{"compound": "La2O3", "space_group": "P-3m1", "system": "at 8 GPa", "method": "r²SCAN", "lattice constant a [Å]": 3.896, "lattice constant c [Å]": 5.876, "density [g/cm³]": 7.005, "mean distance to the nearest neighbour [Å]": 2.403, "mean distance from the La site to its 7 nearest neighbours [Å]": 2.485, "experiment": "La2O3 (P-3m1 lanthanum oxide): a = 3.937, c = 6.132 Å (powder XRD); La2O3 (P-3m1) at ambient pressure: density = 6.51 g/cm³ (theoretical full density)"}
{"compound": "AuIn", "space_group": "P6_3/mmc, No. 194", "method": "r²SCAN", "lattice constant a [Å]": 4.284, "lattice constant c [Å]": 5.634, "density [g/cm³]": 11.56, "mean distance to the nearest neighbour [Å]": 2.832}